Calculations on Ga₂In₂P₃As (Pm) (-0.75% equibiaxial strain in (001)) with DFT-PBEsol yield a volume of 23.1 Å³ per atom.
With DFT-HSE06, we obtain for simple cubic bismuth a volume of 33.9 Å³ per atom. When Bi (R-3m) is measured, the volume is 35.38 Å³/atom (diffraction).
With DFT-PBEsol, we obtain for TaW5Mo (Fmm2) (-1.5% biaxial strain in the (001) plane) a volume of 15.6 Å³ per atom.
Calculations on GeSi₇C₂ (Imm2) (at 1.5 GPa) with DFT-HSE06 yield a volume of 15.5 Å³ per atom.
Calculations on TiMo4In (F-43m) with DFT-PBEsol yield a volume of 16.8 Å³ per atom.
Calculations on PdIn (Pnma) with PET-OMat-S (machine-learned potential) yield a volume of 18.8 Å³ per atom.
With DFT-PBEsol, we obtain for Y₂CsBr₇ (Cmmm) a volume of 35.0 Å³ per atom.
Calculations on MgLaYO4 (Aem2) with DFT-PBEsol yield a volume of 12.8 Å³ per atom.
Calculations on GaInLi₂Se₂Te₂ (Aem2) with DFT-HSE06 yield a volume of 28.3 Å³ per atom.
With DFT (LDA), we obtain for SrSbO₃ (C2/m) a volume of 14.2 Å³ per atom.
With PET-MAD-S 1.6 (machine-learned potential), we obtain for Ba2Ca2SbBiSe (I4mm) a volume of 37.9 Å³ per atom.
With SevenNet-l3i5 (machine-learned potential), we obtain for MgBeMn2Te4 (Cm) (+1.5% uniaxial strain along [010]) a volume of 30.5 Å³ per atom.
With CHGNet 0.3.0 (machine-learned potential), we obtain for AgCuCo₆ (Pmm2) (at 5 GPa) a volume of 11.6 Å³ per atom.
Calculations on ZrTa2TiO8 (P2/m) (at 7.5 GPa) with DFT-PBEsol (remark: doubtful) yield a volume of 11.4 Å³ per atom.
With DFT-PBEsol, we obtain for Hf2ZrTiO8 (P-42m) (+1% biaxial strain in the (001) plane) a volume of 10.7 Å³ per atom.
With DFT-r2SCAN, we obtain for NiCoPt₆Fe₄ (P4/mmm) (at 4 GPa) a volume of 13.4 Å³ per atom.
Calculations on RhNiCo₂W₂ (C2) (+1.6% equibiaxial strain in (001)) with DFT-PBEsol yield a volume of 12.8 Å³ per atom.
With HSE06+D3, we obtain for C3Se8 (P-1) (at 1 GPa) a volume of 23.1 Å³ per atom.
Calculations on CuPS₃ (P4₂/mnm) with DFT-r2SCAN yield a volume of 21.0 Å³ per atom.
Calculations on Co₂RhFe (P4/mmm) with PET-OMat-S (machine-learned potential) yield a volume of 12.1 Å³ per atom.
Calculations on Na2BeGeP2 (P3m1) with DFT-PBEsol yield a volume of 19.4 Å³ per atom.
With DFT-r2SCAN, we obtain for CdAu₂GeTe₄ (Amm2) a volume of 31.8 Å³ per atom.
With DFT-HSE06, we obtain for Ca8Rh (Fm-3m) a volume of 39.8 Å³ per atom.
With PET-OMAD-S (machine-learned potential), we obtain for LiS₈ (Cm) (at 1.5 GPa) a volume of 19.9 Å³ per atom.